L12 CoPt3 (uniaxial strain ε = +0.75% along [110]) was studied in MEAM (force field), where its volume equals 14.4 Å³ per atom. When unstrained CoPt3 (Pm-3m) is measured, the volume is 14.06 Å³/atom (diffraction).
Within OFR2, Ni6SiGe in P4/mmm is found to have a volume of 10.6 Å³ per atom.
PbSn4CdSe6 in P2/m was studied in optB88-vdW, where its volume equals 28.2 Å³ per atom.
Ru8Si in I4/mmm (uniaxial strain ε = -1.2% along [110]) was studied in hybrid DFT (HSE06), where its volume equals 13.2 Å³ per atom.
Within DFT (PBEsol), LiIO3 in P63 (+2% uniaxial strain along [0001]) is found to have a volume of 13.0 Å³ per atom. In experiments on unstrained LiIO3 (P63), the volume is 13.44 Å³/atom (diffraction).
Within OFR2, Ni2CuSn2 in P3m1 is found to have a volume of 15.5 Å³ per atom.
Mg8SeTe7 in Pmm2 was studied in MACE-MPA-0 (machine-learned potential), where its volume equals 33.2 Å³ per atom.
C10H4I2N4S4 in P21/c was studied in r2SCAN+D3(BJ) (remark: doubtful: it relaxed to a cell whose proportions differ from the given one's by over 8%), where its volume equals 16.0 Å³ per atom.
TiCoCu in P4/nmm was studied in MACE-MPA-0 (machine-learned potential), where its volume equals 13.1 Å³ per atom.
Sn3Ge3Pb2 in R3m was studied in DFT (r2SCAN), where its volume equals 32.0 Å³ per atom.
Within DFT (r2SCAN), Al2B3As3Sb2 in Imm2 (uniaxial strain ε = +2% along [010]) is found to have a volume of 19.4 Å³ per atom.
ScPb2TaO6 in P4/mmm (P = 8 GPa) was studied in DFT (PBEsol), where its volume equals 12.8 Å³ per atom.
Within HSE06+D3, C4H12Si in Pnma (P = 2 GPa) is found to have a volume of 7.9 Å³ per atom.
Within DFT (PBEsol), RbCO in I4/mmm is found to have a volume of 18.1 Å³ per atom.
Within BEEF-vdW, Sr4In3Al in Pmm2 is found to have a volume of 35.5 Å³ per atom.
Sr2Au6In in Fm-3m was studied in DFT (PBEsol), where its volume equals 23.1 Å³ per atom.
Within MACE-MPA-0 (machine-learned potential), Ca2GeS4 in P21/m is found to have a volume of 23.5 Å³ per atom.
Br in C2/m (at 2 GPa) was studied in r2SCAN+D3(BJ), where its volume equals 29.4 Å³ per atom. When Br (Cmce) at ambient pressure is measured, the volume is 32.99 Å³/atom (170 K, diffraction).
Within DFT (PBEsol), pyrochlore Ca2Ta2O7 (uniaxial strain ε = +1% along [110]) is found to have a volume of 12.9 Å³ per atom. In experiments on unstrained Ca2Ta2O7 (Fd-3m), the volume is 12.67 Å³/atom (diffraction).
Within DFT (r2SCAN), Ca2Mg2SiGe in Pmc21 is found to have a volume of 22.9 Å³ per atom.
Mg5BeSSe5 in R3 was studied in hybrid DFT (HSE06), where its volume equals 23.9 Å³ per atom.
Within MACE-MPA-0 (machine-learned potential), InCu3Se2 in C2/m is found to have a volume of 19.9 Å³ per atom.
Sn7S2Se2Te3 in C2/m (uniaxial strain ε = +1.5% along [100]) was studied in PET-OMAD-S (machine-learned potential), where its volume equals 27.7 Å³ per atom.
Within r2SCAN+D3(BJ), C2Cl4N3P in Cmcm (-1% uniaxial strain along [001]) is found to have a volume of 19.2 Å³ per atom.
Within TM, AgTaO3 in C2/m is found to have a volume of 13.1 Å³ per atom. When AgTaO3 (R3c) is measured, the volume is 12.10 Å³/atom (diffraction).
Within DFT (r2SCAN), In5SiS4 in I4/m is found to have a volume of 22.2 Å³ per atom.
Fe6NiPtN2 in P4/mmm (P4/mmm order with 33% unlike pairs) was studied in DFT (PBEsol), where its volume equals 10.6 Å³ per atom.
Within HSE12s+SOC, tetragonal TiIr is found to have a volume of 14.7 Å³ per atom. Experimentally, it has a volume of 15.21 Å³/atom (diffraction).
Within CHGNet 0.3.0 (machine-learned potential), LaBi2O4Cl in P4/mmm is found to have a volume of 18.4 Å³ per atom.
Na3ReH6 in Fm-3m was studied in DFT (r2SCAN), where its volume equals 11.5 Å³ per atom.
FePt3 in R-3m was studied in DFT (r2SCAN), where its volume equals 14.7 Å³ per atom. In the lab, FePt3 (Pm-3m) shows a volume of 14.42 Å³/atom (diffraction).
SrRh6Sn3As in P-6m2 was studied in DFT (PBEsol), where its volume equals 17.4 Å³ per atom.